Crystal & Symmetry & expt. & Functional & Remark & Highest Γ-point phonon frequency [cm-1] \\
\hline
anatase-type SnO2 & I41/amd & SnO2 (rutile (cassiterite), P42/mnm): highest zone-centre phonon = 773 cm⁻¹ (Raman) & SevenNet-0+D3(BJ) (machine-learned potential) & without LO-TO splitting & 696 \\